DFT results

We ran r2SCAN+SOC on orthorhombic NbS<sub>4</sub>W in No. 38 and found that its calculated bandgap is 0.00 eV. We ran DFT (PBEsol) on hcp Ba in No. 194 and found that its calculated bandgap is 0.00 eV. Experiment gives Ba (bcc, Im-3m) a band gap of 0 eV (a metal, no gap). We ran HISS on tetragonal AuLa<sub>2</sub>LiO<sub>2</sub>Te<sub>2</sub> in No. 115 (ε<sub>biax</sub> = +0.75% in the (001) plane) and found that its calculated bandgap is 2.38 eV. We ran DFT (PBEsol) on Ag2CdSiS4 in Pmn21 (+3.6% shear strain between [010] and [100]) and found that its calculated bandgap is 1.02 eV. Experiment gives unstrained Ag2CdSiS4 (Pmn21) a band gap of 2.56 eV (powder, diffuse reflectance). We ran hybrid DFT (HSE06) on tetragonal Cu<sub>2</sub>GaRh in No. 123 (uniaxial [110] strain of +3%) and found that its calculated bandgap is 0.00 eV. We ran GW (G₀W₀@HSE06) on orthorhombic In<sub>2</sub>N<sub>4</sub>ScY in No. 25 (uniaxial [001] strain of -2%) and found that its calculated bandgap is 2.63 eV. We ran r2SCANh on Mg2CdO3 in Pmmm and found that its calculated bandgap is 2.61 eV. We ran r2SCAN+SOC on orthorhombic AgBTi in No. 63 and found that its calculated bandgap is 0.00 eV. We ran DFT (PBEsol) on Ag2TiSe3 in Imm2 and found that its calculated bandgap is 0.73 eV. When 8H-SZn (ε<sub>biax</sub> = -3.6% in the (10-10) plane) is calculated with HISS, the calculated bandgap is 4.00 eV. As measured, unstrained SZn (8H, P63mc) has a band gap of 3.83 eV. We ran hybrid DFT (HSE06) on trigonal Cd<sub>3</sub>MgSe<sub>3</sub>Te in No. 156 and found that its calculated bandgap is 1.15 eV. We ran hybrid DFT (HSE06) on tetragonal HK<sub>2</sub>RbTe in No. 123 and found that its calculated bandgap is 3.54 eV. When monoclinic Ga<sub>4</sub>S<sub>5</sub>Se in No. 8 is calculated with HSE06+D3(BJ), the calculated bandgap is 2.43 eV. We ran hybrid DFT (HSE06) on rhombohedral Al<sub>3</sub>As<sub>2</sub>In<sub>2</sub>Sb<sub>3</sub> in No. 160 (ε<sub>biax</sub> = -4.5% in the (0001) plane) and found that its calculated bandgap is 0.98 eV. We ran DSH on orthorhombic Hf<sub>2</sub>O<sub>8</sub>TiZr in No. 35 and found that its calculated bandgap is 5.32 eV. When α-ThSi2-type LaGe2 in I41/amd (+1.5% uniaxial strain along [001]) is calculated with hybrid DFT (HSE06), the calculated bandgap is 0.00 eV. In the lab, unstrained LaGe2 (ThSi2 type (tI12), I41/amd) shows a band gap of 0 eV (a metal, no gap).